Computed values

* BiNa, slab model of the (110) surface, around 14 Å thick, {100} surface in the parent cubic setting, substitutional Cd on the outermost Na sites: DFT (r2SCAN) (remark: doubtful) electronic DOS in a window of about ±0.2 eV centered on the Fermi energy 0.428 states/eV per atom
* NiAs-type NiTe (P63/mmc): DFT (LDA) electronic DOS in a window of about ±0.2 eV centered on the Fermi energy 0.611 states/eV per atom
* M'-O4TaY, (010) facet, d_slab = 16.3 Å: SevenNet-0 (machine-learned potential) surface energy γ 0.63 J m-2
* CHf4N3 (#166), (11-20) facet, d_slab = 6.4 Å: DFT (PBEsol) surface energy γ 3.31 J m-2
* GeN8Si5 (#82), neutral nitrogen vacancy (next to 1 Ge and 2 Si), 28-atom simulation cell: DFT (PBE) avg. 1NN radial relaxation around the defect (+ outward, − inward) -0.085 Å, max. displacement of host atoms 0.346 Å
* CoPdSi2 (#4), (001) facet, d_slab = 13.8 Å: DFT (PBEsol) electronic DOS in a window of about ±0.2 eV centered on the Fermi energy 0.447 states/eV per atom
* PbCdSeTe (R3m): DFT (LDA) bulk elastic modulus 61 GPa
* monoclinic NaNiO2, (100) facet, d_slab = 10.1 Å: DFT (PBEsol) (remark: doubtful: two programs disagree under PBEsol) spin polarisation of the electronic states near the Fermi level -47.02 %
* zinc-blende MgTe: DFT (PBE) volume 34.4 Å³ per atom [experiment: MgTe (P63mc): volume = 33.00 Å³/atom (diffraction)]
* BiSb3Se4Te2 (Pm), sheet, 1 layer: r²SCAN+D3(BJ) hole eff. mass (directional harmonic avg.) 0.720 m₀
* Al2C2NbTi3 (#156), neutral aluminum vacancy (next to 6 Al, 3 Nb and 3 Ti), relative to the pure elements, supercell of 32 atoms: DFT (PBE) (remark: doubtful: it includes the strain energy of another functional's geometry) formation enthalpy 3.17 eV
* Br2CsO2Rb5 (#139): MACE-MPA-0 (machine-learned potential) bulk elastic modulus 19 GPa
* PtAsBr (P3m1), sheet, 1 layer: PBE+D3(BJ) average nearest-neighbour interatomic distance 2.549 Å, vertical distance between the top and bottom atoms 3.084 Å, cell parameter a 3.589 Å
* BaO6SrTiZr (#6): rev-vdW-DF2 effective mass of electrons 0.69 m₀
* Al2PAs (Pmn21): MACE-MPA-0 (machine-learned potential) volume 21.9 Å³ per atom
* Ge4Si3Sn (#215), neutral interstitial silicon, 32-atom simulation cell: DFT (r2SCAN) max. displacement of host atoms 0.136 Å
* AlGaInP3 (#8), (010) facet, d_slab = 3.9 Å: HSE06@PBE calculated E_gap 2.78 eV
* tetragonal O2Zr, (100) facet, d_slab = 7.2 Å: DFT (r2SCAN) VBM depth below vacuum 6.16 eV
* NbS3SeW (#1), substitutional tellurium on the selenium site (next to 2 Nb and 1 W), sublattice concentration 1/4: rVV10 substitutional energy 0.85 eV
* MoPt, slab model of the (100) surface, t_film ≈ 9 Å, surface ∥ parent {0001}_hex: DFT (PBEsol) E_vac − EF 5.23 eV
* GeS2Sn (#8): DFT (LDA) formation energy per atom -0.40 eV atom⁻¹
* CGe3 (#160), substitutional phosphorus on the germanium site (site 9 of 12), P doping level: 2.78%: DFT (r2SCAN) cell parameter a 3.641 Å, cell length c 71.70 Å, average distance from the dopant site to its 4 nearest neighbors 1.896 Å, change in average atomic volume -0.366 %
* 6H-ZnS (P63mc), (10-10) surface, 11.1 Å film: PET-MAD-S 1.6+D3(BJ) (machine-learned potential) surface energy γ 1.08 J m-2
* Fe8TiW3 (#156): EAM (force field) isotropic shear modulus μ (Hill approximation) 96.13 GPa, Hill-averaged Young's modulus 253.4 GPa, C11 373.5 GPa, C12 164.8 GPa, C13 161.2 GPa, C33 368.0 GPa
* C40 NbSi2: WC electronic DOS in a window of about ±0.4 eV centered on the Fermi energy 0.329 states/eV per atom
* CN2Nb3 (#38), (010) facet, d_slab = 9.1 Å: DFT (r2SCAN) surface energy γ 3.25 J m-2
* MgN2Sn (#156), (11-20) facet, d_slab = 3.4 Å: PET-OMAD-S (machine-learned potential) surface energy γ 1.25 J m-2
* BaO3Ti (#6), neutral barium vacancy, 30-atom simulation cell: DFT (r2SCAN) (remark: doubtful) net spin magnetic moment per cell 2 μ_B
* InKTe2 (#140), (101) facet, d_slab = 8.5 Å: RPBE+D3 VBM depth below vacuum 4.69 eV
* HfSe8Sn3 (#10), substitutional tellurium on the selenium site (site 3 of 4), sublattice concentration 1/16: DFT (PBE) (remark: doubtful: it includes the strain energy of another functional's geometry) substitutional energy 0.42 eV
* CuSbSr (#194), neutral strontium vacancy, relative to the pure elements, supercell of 24 atoms: DFT (PBEsol) formation enthalpy 3.46 eV
* CPbSiTe (#160), atomically thin sheet, 1-layer: HSE06@PBE calculated Eg^dir 1.356 eV